[HSE] CsMgH3 (R-3m): computed widest DOS gap near the Fermi level E_F = 3.723 eV, computed HOMO-LUMO gap = 3.723 eV
[r2SCAN+rVV10+SOC] SrP2 (P21/c, No. 14), Sn_P (site 1 of 3), 1/24 substitution: computed widest DOS gap near the Fermi level E_F = 0.671 eV, computed HOMO-LUMO gap = 0.000 eV; vs observed: undoped SrP2 (P21/c): band gap 1.3 eV (UV-vis spectroscopy)
[EV93] wolframite-type ScNbO4, Ta_Nb, 1/4 substitution: computed widest DOS gap near the Fermi level E_F = 3.701 eV, computed HOMO-LUMO gap = 3.701 eV; vs observed: ScNbO4 (P2/c): optical gap 4.8 eV (from a fit with excitons, not a Tauc plot, at room temperature, by diffuse reflectance, on a powder)
[r2SCANh] CsCaCO3F (P-62m, No. 189), B_C (site 2 of 2), 1/6 substitution: computed widest DOS gap near the Fermi level E_F = 5.403 eV, computed HOMO-LUMO gap = 0.466 eV, total magnetic moment per cell = 1 μB, largest local spin magnetic moment μ_spin = 0.258 μB
[HSE] Si7C4Ge3 (R3, No. 146), v_C^0 (site 2 of 2), 42-atom simulation cell: computed widest DOS gap near the Fermi level E_F = 0.726 eV, computed HOMO-LUMO gap = 0.000 eV
[GGA-PBEsol] HfAt4 (P-1), neutral Hf vacancy, 30-atom cell: computed widest DOS gap near the Fermi level E_F = 0.668 eV, computed HOMO-LUMO gap = 0.668 eV
[HSE] AgAuAl2O4 (P-6m2, No. 187), Ge_Al, 1/8 substitution: computed widest DOS gap near the Fermi level E_F = 0.530 eV, computed HOMO-LUMO gap = 0.000 eV
[r2SCANh] Ba2CuSi2O7 (P-421m) (remark: doubtful): computed widest DOS gap near the Fermi level E_F = 2.777 eV
[HSE] Cd5HgSe6 (Cm, No. 8), I_Se (site 4 of 6), 1/18 substitution: computed widest DOS gap near the Fermi level E_F = 1.088 eV, computed HOMO-LUMO gap = 0.000 eV
[PBE0] WMoSTe3 (P3m1, No. 156), S_Te^0 (site 6 of 6), 48-atom simulation cell: computed widest DOS gap near the Fermi level E_F = 1.115 eV, computed HOMO-LUMO gap = 1.115 eV
[TPSS] Sc3Al2N5 (R-3m, No. 166), S_N (site 3 of 3), 1/20 substitution: computed widest DOS gap near the Fermi level E_F = 0.539 eV, computed HOMO-LUMO gap = 0.000 eV
[HSE] MgCd2ZnO4 (C2/m, No. 12): computed widest DOS gap near the Fermi level E_F = 2.122 eV, computed HOMO-LUMO gap = 2.122 eV
[DD-RSH-CAM] rhombohedral double perovskite Ba2BiTaO6: computed widest DOS gap near the Fermi level E_F = 4.318 eV, computed HOMO-LUMO gap = 4.318 eV; vs observed: Ba2BiTaO6 (R-3): band gap 3.2 eV (film, 40 nm, optical absorption)
[PBEsol+D3] MgAl2GeN4 (Pm, No. 6): computed widest DOS gap near the Fermi level E_F = 2.233 eV, computed HOMO-LUMO gap = 2.233 eV
[HSEsol] YCuSnS3 (Ama2, No. 40), Ag_Cu, 1/6 substitution: computed widest DOS gap near the Fermi level E_F = 2.005 eV, computed HOMO-LUMO gap = 2.005 eV
[r2SCAN50] ZnV2O4 (R3m, No. 160), neutral antisite vanadium on the zinc sublattice (6-fold site), 28-atom simulation cell (remark: doubtful): computed widest DOS gap near the Fermi level E_F = 3.968 eV
[GW (G0W0@r2SCAN)] ZrSn3S4Se4 (C2/m, No. 12): computed widest DOS gap near the Fermi level E_F = 0.859 eV, computed HOMO-LUMO gap = 0.859 eV
[HSE12s] Ga2Al5N7 (Imm2): computed widest DOS gap near the Fermi level E_F = 4.491 eV, computed HOMO-LUMO gap = 4.491 eV
[HSE] PbCd3S4 (Pm, No. 6), O_i^0, 32-atom simulation cell: computed widest DOS gap near the Fermi level E_F = 1.167 eV, computed HOMO-LUMO gap = 0.188 eV
[PBE0] CsGdZnTe3 (Cmcm, No. 63), P_Te (4-fold site), 1/18 substitution: computed widest DOS gap near the Fermi level E_F = 1.682 eV, total magnetic moment per cell = 41 μB, largest local spin magnetic moment μ_spin = 6.878 μB; vs observed: undoped CsGdZnTe3 (orthorhombic, Cmcm): band gap 2.12 eV (approximate)
[HSE] Ag3NO3Se (R3c, No. 161), Br_O, 1/12 substitution (remark: doubtful: the run may have ended in a false, metastable or unconverged electronic or spin state): computed widest DOS gap near the Fermi level E_F = 1.832 eV
[B3PW91] GeSH2 (Cm, No. 8): computed widest DOS gap near the Fermi level E_F = 3.524 eV, computed HOMO-LUMO gap = 3.524 eV
[DD-RSH-CAM] Cd5ZnSe2Te4 (P3m1, No. 156): computed widest DOS gap near the Fermi level E_F = 1.406 eV, computed HOMO-LUMO gap = 1.406 eV
[HISS] NaAlSe2 (C2/m, No. 12), Se_Na^0, 48-atom simulation cell: computed widest DOS gap near the Fermi level E_F = 1.689 eV, computed HOMO-LUMO gap = 1.583 eV, total magnetic moment per cell = 1 μB, largest local spin magnetic moment μ_spin = 0.449 μB
[DFT-LDA] InGa3Se3S (R3m, No. 160), Al_Ga (next to 1 Ga and 3 S), 1/12 substitution: computed widest DOS gap near the Fermi level E_F = 0.718 eV, computed HOMO-LUMO gap = 0.718 eV
[RS-DDH] majindeite (Mg2Mo3O8), Cd_Mg (6-fold site), 1/4 substitution (remark: doubtful: a label or description may not fit the structure that was computed): computed widest DOS gap near the Fermi level E_F = 1.791 eV, computed HOMO-LUMO gap = 1.791 eV
[HSE] Zn4As2Se (Cmcm): computed widest DOS gap near the Fermi level E_F = 1.125 eV, computed HOMO-LUMO gap = 1.125 eV
[r2SCAN+rVV10] rhombohedral Bi2Se3: computed widest DOS gap near the Fermi level E_F = 0.599 eV, computed HOMO-LUMO gap = 0.599 eV; vs observed: band gap 0.27 eV (tetradymite, 298 K)
[HSE06+D3(BJ)] hexagonal GaS, Al_Ga, 1/16 substitution: computed widest DOS gap near the Fermi level E_F = 2.363 eV, computed HOMO-LUMO gap = 2.363 eV; vs observed: undoped GaS (P63/mmc): band gap 2.5 eV
[HSE] scheelite-type BaMoO4, Sb_Mo, 1/8 substitution: computed widest DOS gap near the Fermi level E_F = 4.735 eV, computed HOMO-LUMO gap = 0.502 eV, total magnetic moment per cell = 1 μB, largest local spin magnetic moment μ_spin = 0.205 μB; vs observed: undoped BaMoO4 (scheelite, I41/a): optical gap 4.3 eV (powder, solid-state synthesis at 900 C, crystallite size 154 nm, UV-Vis absorption)
[DD-RSH-CAM] Ra2ScSbO6 (Fm-3m, No. 225), Mg_Sc, 1/4 substitution (remark: doubtful: the moment doesn't fit the electron count, so bands are partly filled on this k-mesh): computed widest DOS gap near the Fermi level E_F = 5.153 eV, computed HOMO-LUMO gap = 0.000 eV, total magnetic moment per cell = 0.500 μB, largest local spin magnetic moment μ_spin = 0.082 μB
[r2SCANh] GeSe2 (I-42d, No. 122): computed widest DOS gap near the Fermi level E_F = 2.561 eV, computed HOMO-LUMO gap = 2.561 eV; vs observed: GeSe2 (amorphous): optical gap 2.18 eV (298 K, Tauc gap)